Calculated properties

[DFT-r2SCAN] YMoB4 in Pbam, nonmagnetic calculation: volume = 10.6 Å³ per atom; vs measured: YMoB4 (Pbam): volume 10.51 Å³/atom (diffraction)
[r²SCAN+U] SrCrO4 in I4_1/a: volume = 13.8 Å³ per atom; vs measured: SrCrO4 (P21/c): volume 14.26 Å³/atom (diffraction)
[DFT-r2SCAN] CaCo2B2 in I4/mmm: volume = 12.4 Å³ per atom
[DFT-r2SCAN] NiVO4 in Cmcm: volume = 11.0 Å³ per atom
[DFT-r2SCAN] orthorhombic BeSiN2 in Pna21: volume = 8.3 Å³ per atom; vs measured: volume 8.36 Å³/atom (diffraction)
[r²SCAN+rVV10] KCuZnTe2 in Cm: volume = 26.6 Å³ per atom
[DFT-r2SCAN] Sr3Zr2O7 in Cmcm: volume = 14.8 Å³ per atom
[DFT-r2SCAN] half-Heusler ScPdSb: volume = 21.3 Å³ per atom
[DFT-r2SCAN] Th3NiSi2 in Pnma: volume = 23.4 Å³ per atom
[DFT-r2SCAN] pyrite-type MnTe2 in Pa-3: volume = 28.0 Å³ per atom; vs measured: volume 27.89 Å³/atom (diffraction)
[r²SCAN+rVV10] NaYCl4 in P-1: volume = 24.4 Å³ per atom
[r²SCAN+rVV10] CoNb3S6 in P6_322: volume = 17.2 Å³ per atom
[DFT-HSE06] Cu3Nb2O8 in P-1: volume = 11.6 Å³ per atom
[r²SCANh] MgCrF6 in R-3: volume = 12.0 Å³ per atom; vs measured: volume 12.29 Å³/atom (diffraction)
[r²SCAN+rVV10] SrLa2Al2O7 in Cmmm: volume = 11.8 Å³ per atom
[rev-vdW-DF2] mitrofanovite Pt3Te4: volume = 23.9 Å³ per atom; vs measured: volume 23.21 Å³/atom (diffraction)
[DFT-r2SCAN] MgTi4Co5 in R-3m, nonmagnetic calculation: volume = 12.9 Å³ per atom
[DFT-r2SCAN] enargite-type Cu3PS4: volume = 17.1 Å³ per atom; vs measured: volume 17.52 Å³/atom (diffraction)
[r²SCAN+U] Cu3ZnV4O14 in P1: volume = 13.3 Å³ per atom
[DFT-r2SCAN] Sm3Rh2Ge3 in Cmcm: volume = 21.0 Å³ per atom
[DFT-r2SCAN] Sc4Pt7Si2 in Pbam: volume = 16.2 Å³ per atom
[DFT-r2SCAN] Sc5CS4 in I4/m: volume = 16.8 Å³ per atom
[r²SCAN+rVV10] rock-salt MgS in Fm-3m: volume = 17.5 Å³ per atom; vs measured: volume 17.61 Å³/atom (diffraction)
[DFT-r2SCAN] RbLiCl2 in Cmcm: volume = 26.8 Å³ per atom
[DFT-r2SCAN] Ru2MoGa in Fm-3m: volume = 14.2 Å³ per atom
[r²SCAN+rVV10] Na2ZrTeO6 in P2_1/c: volume = 11.8 Å³ per atom
[DFT-r2SCAN] MoCoAs in Pnma: volume = 13.3 Å³ per atom
[r²SCAN+rVV10] monoclinic Co3Se4: volume = 16.6 Å³ per atom; vs measured: volume 16.29 Å³/atom (diffraction)
[optB86b-vdW] Pt2Bi3Sb in P2_1: volume = 25.2 Å³ per atom
[DFT-r2SCAN] fluorite-type YH2: volume = 11.7 Å³ per atom; vs measured: volume 12.02 Å³/atom (diffraction)
[DFT-r2SCAN] Fe5CoAl6 in Cmmm, nonmagnetic calculation: volume = 11.4 Å³ per atom
[DFT-r2SCAN] BaMn2As2 in I4/mmm: volume = 23.4 Å³ per atom